Calculations on Rb3Ba2NpO6 [C2/m] with DFT (r2SCAN) yield a modulus of elasticity in shear of 27.7 GPa, an elastic modulus of 71.6 GPa, a Poisson ratio (ν) of 0.29, a ρ of 5.88 g/cm^3, a modulus of hydrostatic compression of 55.3 GPa and a universal anisotropy index (5G_V/GR + KV/KR − 6) of 0.69.
With DFT (r2SCAN), we obtain for NpO2 [Fm-3m] a modulus of elasticity in shear of 69.5 GPa, an elastic modulus of 188 GPa, a Poisson ratio (ν) of 0.35, a ρ of 11.2 g/cm^3, a modulus of hydrostatic compression of 212 GPa and a universal anisotropy index (5G_V/GR + KV/KR − 6) of 1.8. In experiments on it, the density is 11.11 g/cm³ (cubic) and the bulk modulus is 200 GPa (fluorite, high-pressure X-ray diffraction).
Calculations on Mg3AuAl3Ge2 [P-62m] with DFT (r2SCAN) yield a modulus of elasticity in shear of 47.4 GPa, an elastic modulus of 120 GPa, a Poisson ratio (ν) of 0.26, a ρ of 5.11 g/cm^3, a modulus of hydrostatic compression of 83.2 GPa and a universal anisotropy index (5G_V/GR + KV/KR − 6) of 0.25.
Calculations on MgTaNiIr [F-43m] with DFT (r2SCAN) yield a modulus of elasticity in shear of 81.4 GPa, an elastic modulus of 215 GPa, a Poisson ratio (ν) of 0.32, a ρ of 12.8 g/cm^3, a modulus of hydrostatic compression of 200 GPa and a universal anisotropy index (5G_V/GR + KV/KR − 6) of 1.4.
Calculations on ErPdSi [Pmmn] with DFT (r2SCAN) yield a modulus of elasticity in shear of 59.7 GPa, an elastic modulus of 154 GPa, a Poisson ratio (ν) of 0.29, a ρ of 9.17 g/cm^3, a modulus of hydrostatic compression of 124 GPa and a universal anisotropy index (5G_V/GR + KV/KR − 6) of 0.18.
Calculations on LiSr2SiO4F [P21/m] with DFT (r2SCAN) yield a modulus of elasticity in shear of 53.0 GPa, an elastic modulus of 133 GPa, a Poisson ratio (ν) of 0.25, a ρ of 4.30 g/cm^3, a modulus of hydrostatic compression of 86.3 GPa and a universal anisotropy index (5G_V/GR + KV/KR − 6) of 0.59.
With r2SCAN+rVV10, we obtain for BiSn4Te2Se [P2/m] a modulus of elasticity in shear of 21.9 GPa, an elastic modulus of 57.5 GPa, a Poisson ratio (ν) of 0.31, a ρ of 7.04 g/cm^3, a modulus of hydrostatic compression of 51.1 GPa and a universal anisotropy index (5G_V/GR + KV/KR − 6) of 2.0.
Calculations on MgZr3Co8 [R3m] with DFT (r2SCAN) yield a modulus of elasticity in shear of 39.5 GPa, an elastic modulus of 109 GPa, a Poisson ratio (ν) of 0.38, a ρ of 7.77 g/cm^3, a modulus of hydrostatic compression of 151 GPa and a universal anisotropy index (5G_V/GR + KV/KR − 6) of 2.2.
Calculations on Nb5Mn4P4 [I4/m] with DFT (r2SCAN) yield a modulus of elasticity in shear of 114 GPa, an elastic modulus of 284 GPa, a Poisson ratio (ν) of 0.25, a ρ of 7.49 g/cm^3, a modulus of hydrostatic compression of 186 GPa and a universal anisotropy index (5G_V/GR + KV/KR − 6) of 0.30.
With DFT (r2SCAN), we obtain for NbWIr6 [P-6m2] a modulus of elasticity in shear of 206 GPa, an elastic modulus of 519 GPa, a Poisson ratio (ν) of 0.26, a ρ of 20.3 g/cm^3, a modulus of hydrostatic compression of 360 GPa and a universal anisotropy index (5G_V/GR + KV/KR − 6) of 0.07.
Calculations on ZnInGa2 [P4/mmm] with DFT (r2SCAN) yield a modulus of elasticity in shear of 5.3 GPa, an elastic modulus of 15.4 GPa, a Poisson ratio (ν) of 0.45, a ρ of 6.92 g/cm^3, a modulus of hydrostatic compression of 53.7 GPa and a universal anisotropy index (5G_V/GR + KV/KR − 6) of 0.58.
Calculations on MnRe2O8 [C2/m] with r2SCAN+U+rVV10 yield a modulus of elasticity in shear of 19.6 GPa, an elastic modulus of 45.7 GPa, a Poisson ratio (ν) of 0.16, a ρ of 5.78 g/cm^3, a modulus of hydrostatic compression of 15.8 GPa and a universal anisotropy index (5G_V/GR + KV/KR − 6) of 4.0. When MnRe2O8 (phase not stated) is measured, the density is 5.12 g/cm³.